DFT results

At the HSE06 hybrid DFT level, intermetallic Cr<sub>8</sub>InGa [P4/n] (m/n superlattice, m = 2, n = 2) (remark: doubtful: it includes the strain energy of another functional's geometry) shows a formation energy per atom of 1.00 eV atom⁻¹.
At the MVS level, a freestanding sheet of Ni<sub>2</sub>AsSe<sub>2</sub> (bilayer, 180° twist, Se on top of As) shows a workfunction of 5.67 eV.
According to MACE-MPA-0 (machine-learned potential), MnFeNi<sub>4</sub>GaSi [P4/mmm] (m/n superlattice, m = 1, n = 1) has a formation energy per atom of -0.31 eV atom⁻¹.
At the PET-OMAD-S (machine-learned potential) level, HfZrCS [P-6m2] shows a formation energy per atom of -1.48 eV atom⁻¹.
According to r2SCAN meta-GGA, Cs<sub>2</sub>Pb<sub>2</sub>AsP [R3m] (m/n superlattice, m = 1, n = 1) has a hole effective mass (harmonic mean over directions) of 0.483 m_e.
According to DFT (PBEsol), Ti2W2Co2CuAg [Pm] (2 + 2 superlattice) has a formation energy per atom of 0.08 eV atom⁻¹.
At the SevenNet-l3i5 (machine-learned potential) level, platinum gallium silicide (PtGaSi) [P4/nmm] shows a Voigt–Reuss–Hill shear modulus of 11.22 GPa, a Hill Young's modulus E<sub>H</sub> of 32.56 GPa, a second-order elastic constant C<sub>11</sub> of 126.4 GPa, a second-order elastic constant C<sub>12</sub> of 91.34 GPa, a second-order elastic constant C<sub>13</sub> of 119.4 GPa and a second-order elastic constant C<sub>33</sub> of 150.7 GPa.
At the r2SCAN meta-GGA level, intermetallic Ti<sub>2</sub>FeRh [Fm-3m] shows a net spin moment of 0.20 μB per atom.
At the SevenNet-l3i5 (machine-learned potential) level, intermetallic TaNb<sub>2</sub>In [P2/c] (m/n superlattice, m = 2, n = 2) shows a Voigt–Reuss–Hill shear modulus of 36.78 GPa, a Hill Young's modulus E<sub>H</sub> of 101.6 GPa, a Poisson's ratio (Voigt–Reuss–Hill average) of 0.381, a polycrystalline longitudinal sound velocity of 4.356 km/s, a polycrystalline transverse sound velocity of 1.908 km/s and a θ<sub>D</sub> from the mean sound velocity of 237.1 K.
At the EAM (force field) level, intermetallic PdPtNi<sub>6</sub> [P-6m2] (m/n superlattice, m = 1, n = 1) shows a θ<sub>D</sub> from the mean sound velocity of 332.4 K.
According to RPA@r2SCAN, CaMgSbH [P-6m2] has a formation energy per atom of -0.64 eV atom⁻¹.
At the PET-OMat-S (machine-learned potential) level, TaVMo<sub>2</sub>Mn<sub>2</sub>Ge<sub>2</sub> [P-4m2] (m/n superlattice, m = 1, n = 1) shows a formation energy per atom of -0.06 eV atom⁻¹.
At the DFT-LDA level, FeCo<sub>2</sub>Ir<sub>2</sub>ZnGa<sub>2</sub> [P4mm] (m/n superlattice, m = 1, n = 1) shows a volume per atom of 12.0 A^3/atom.
At the AM05 level, AuCO<sub>3</sub> [R-3c] shows a mean density of states in a window of roughly ±0.4 eV centred on E<sub>F</sub> of 0.502 states/eV per atom.
At the revTPSS level, potassium sodium ytterbium selenide (KNaYb<sub>2</sub>Se<sub>4</sub>) [P-3m1] (m/n superlattice, m = 2, n = 2) shows an electron effective mass m* of 0.51 m_e.
When NbAs (I41md) is measured, the Debye temperature is 450 K (Weyl semimetal phase, single crystal, calorimetric, thermal relaxation calorimetry). At the r2SCAN meta-GGA level, niobium arsenide (NbAs) [I4<sub>1</sub>md] shows a second-order elastic constant C<sub>44</sub> of 91.47 GPa, a Poisson's ratio (Voigt–Reuss–Hill average) of 0.264, a polycrystalline longitudinal sound velocity of 6.144 km/s, a polycrystalline transverse sound velocity of 3.479 km/s and a θ<sub>D</sub> from the mean sound velocity of 442.9 K.